Simulation summary

Formula	Symmetry	System	Method	Remark	Result	expt.
4H-SiC	-	chromium on the silicon site (CrSi)	derived from HSE06, and from the study of a defect (r2SCAN, against HSE06's band edges)	-	distance of Cr's acceptor level from the nearer band edge 0.46 eV	-
GdNiC2	Amm2	(111) surface	r2SCAN	on the GdNi side of (111), with the saddle 0.46 eV below the gas	barrier to splitting gaseous H2O in r2SCAN 0.00 eV	-
Cs3LaI6	P42/m	-	HSE06	-	computed least direct gap 4.36 eV; computed band gap with spin-orbit coupling 4.02 eV	-
Ba7U7O24	P1	neutral oxygen vacancy (VO), O-rich	r2SCAN+U	-	formation energy 4.7 eV	-
zircon-type ScVO4	I41/amd	-	r2SCAN	-	magnetic moment 0.0 μB/atom	-
Ba3Mo2O9	R-3c	potassium on the barium site (KBa)	the study of a defect in DD-RSH-CAM (with r2SCAN's lattice and size correction)	-	defect's donor level by DD-RSH-CAM, below the conduction-band bottom 4.00 eV; defect's acceptor level by DD-RSH-CAM, above the valence-band top 2.11 eV; defect's deepest level by DD-RSH-CAM, from the nearer band edge 2.11 eV	-
TiV2C3	Immm	-	r2SCAN	-	density 5.54 g/cm³; energy above competing phases 50 meV/atom; cohesive energy 6.83 eV/atom; states at Fermi level 0.41 per eV per atom	-
IrZn15	P-6m2	-	r2SCAN	-	shear modulus 50 GPa; Young's modulus 130 GPa	-
fcc Sc	-	-	r2SCAN+rVV10	-	volume 25 Å³/atom	volume 23.41 Å³/atom (diffraction)
YAlGeO5	Pbam	-	r2SCAN	-	bulk modulus 199 GPa	-
Sc3Si6N11 (110) surface	P4bm	-	HSE06, as a correction to r2SCAN+rVV10	a learned potential puts a cut that couldn't be used 0.21 J/m² lower; the crystal distorts in a learned potential	ionisation energy by HSE06 at the most stable face 4.72 eV; electron affinity by HSE06 1.03 eV	-
SrHf(PO4)2	C2/m	-	r2SCAN	-	volume 14 Å³/atom	-